NiInO3 [P21/c]
functional: hybrid DFT (HSE06)
calculated E_g (direct): 1.93 eV
ρ_calc: 7.29 g/cm³

SbAsS3 [P21/c]
functional: hybrid DFT (HSE06)
calculated E_g (direct): 2.80 eV
calculated band-gap energy (incl. SOC): 2.67 eV
experimental value: SbAsS3 (amorphous): optical gap = 1.93 eV (film, 298 K, indirect allowed Tauc fit, as-prepared, optical transmission)

B₃N₃I₂ [C2, no. 5]
functional: hybrid DFT (HSE06)
calculated E_g (direct): 1.91 eV

CuNiO₂ [I4₁/amd, no. 141]
functional: r2SCAN+U
calculated E_g (direct): 1.55 eV

Zn₂Ga₂O₅ [R3m, no. 160]
functional: hybrid DFT (HSE06)
calculated E_g (direct): 2.98 eV

Nb2SiO7 [Cmcm], no spin
functional: r2SCAN+rVV10
calculated E_g (direct): 2.68 eV

YNiNbO₅ [Pbam, no. 55]
functional: r2SCAN+U
calculated E_g (direct): 2.75 eV

Gd₃TiO₆ [P1, no. 1]
functional: r2SCAN+U
calculated E_g (direct): 0.96 eV

Ca₂LaGaS₅ [Pnma, no. 62]
functional: DFT (r2SCAN)
calculated E_g (direct): 3.14 eV

manganese bismuth telluride [R3̄m, no. 166]
functional: hybrid DFT (HSE06)
calculated E_g (direct): 1.19 eV
experimental value: band gap = 0.17 eV (single crystal, 30 K, infrared interband onset)

Rb₄SiCl₃ [I4̄3m, no. 217]
functional: hybrid DFT (HSE06)
calculated E_g (direct): 2.60 eV

ErFe3N4 [P21]
functional: DFT (r2SCAN)
remark: 4f levels left out
calculated E_g (direct): 1.03 eV

Ni₅Fe₆TiO₁₆ [P2/m, no. 10]
functional: r2SCAN+U
calculated E_g (direct): 2.02 eV

HfP2S6 [Fdd2]
functional: hybrid DFT (HSE06)
calculated E_g (direct): 3.38 eV

Li₂GaAlTe₄ [I4̄, no. 82]
functional: hybrid DFT (HSE06)
calculated E_g (direct): 2.95 eV

NaLuGe [Pnma, no. 62]
functional: hybrid DFT (HSE06)
calculated E_g (direct): 1.34 eV
calculated band-gap energy (incl. SOC): 1.19 eV